Computed values

Within hybrid DFT (HSE06), chalcopyrite ZnSiAs2 (I-42d) is found to have a calculated smallest direct band-gap energy Eg,dir of 1.74 eV and a calculated Eg^SOC of 1.67 eV. When ZnSiAs2 (I-42d) is measured, the smallest direct gap is 2.12 eV (chalcopyrite, 300 K, A transition, pseudodirect material) and the band gap is 1.74 eV.
Zn2Ge2AsP3 (C2) was studied in hybrid DFT (HSE06), where its calculated smallest direct band-gap energy Eg,dir equals 1.94 eV.
Within hybrid DFT (HSE06), β-MgMoO4 is found to have a calculated smallest direct band-gap energy Eg,dir of 5.23 eV. When MgMoO4 (C2/m) is measured, the band gap is 4.97 eV (single crystal, optical absorption edge).
ZrS3 (P21/m) was studied in hybrid DFT (HSE06), where its calculated smallest direct band-gap energy Eg,dir equals 2.06 eV and its calculated Eg^SOC equals 1.92 eV. In experiments on ZrS3 (P21/m), the smallest direct gap is 2.57 eV (ZrSe3 type, single crystal, E perpendicular to b, optical absorption) and the band gap is 1.91 eV.
SrNb2O4 (Pbcm) was studied in hybrid DFT (HSE06), where its calculated smallest direct band-gap energy Eg,dir equals 2.26 eV and its calculated Eg^SOC equals 1.92 eV.
Within hybrid DFT (HSE06), CuCdGaS3 (Cm) is found to have a calculated smallest direct band-gap energy Eg,dir of 1.42 eV.
Sr2PdO3 (Immm) was studied in hybrid DFT (HSE06), where its calculated smallest direct band-gap energy Eg,dir equals 2.36 eV, its crystallographic density Dx equals 6.08 g/cc and its E_compound − E_competing phases equals -37 meV atom⁻¹. Experiment gives it a density of 6.06 g/cm³ (X-ray density, X-ray powder diffraction).
Ba5Nb4O15 (P-3m1) was studied in hybrid DFT (HSE06), where its calculated smallest direct band-gap energy Eg,dir equals 4.15 eV. Experiment gives Ba5Nb4O15 (P-3m1) a smallest direct gap of 3.9 eV (powder, diffuse reflectance).
SnSiSe2 (Pmc21) was studied in hybrid DFT (HSE06), where its calculated smallest direct band-gap energy Eg,dir equals 1.13 eV and its calculated Eg^SOC equals 0.63 eV.
Within DFT (r2SCAN), LaAgF4 (P3) is found to have a calculated smallest direct band-gap energy Eg,dir of 3.30 eV.
Within hybrid DFT (HSE06), Ca2Mn3O8 (C2/m) is found to have a calculated smallest direct band-gap energy Eg,dir of 3.57 eV.
Within hybrid DFT (HSE06), Ag2P3 (C2/m) is found to have a calculated smallest direct band-gap energy Eg,dir of 1.56 eV.
HoInS2 (R-3m) was studied in hybrid DFT (HSE06) (remark: 4f levels left out), where its calculated smallest direct band-gap energy Eg,dir equals 2.59 eV.
Li2SrSnTe4 (I-42m) was studied in hybrid DFT (HSE06), where its calculated smallest direct band-gap energy Eg,dir equals 1.15 eV and its calculated Eg^SOC equals 1.14 eV.
InGaN2 (Pmc21) was studied in hybrid DFT (HSE06), where its calculated smallest direct band-gap energy Eg,dir equals 1.59 eV and its calculated Eg^SOC equals 1.59 eV. In the lab, In0.5Ga0.5N (alloy, wurtzite, P63mc) shows a band gap of 1.75 eV (film, 295 K, optical absorption).
Within hybrid DFT (HSE06), BaC4O4 (I4/mcm) is found to have a calculated smallest direct band-gap energy Eg,dir of 4.26 eV and a calculated Eg^SOC of 4.15 eV.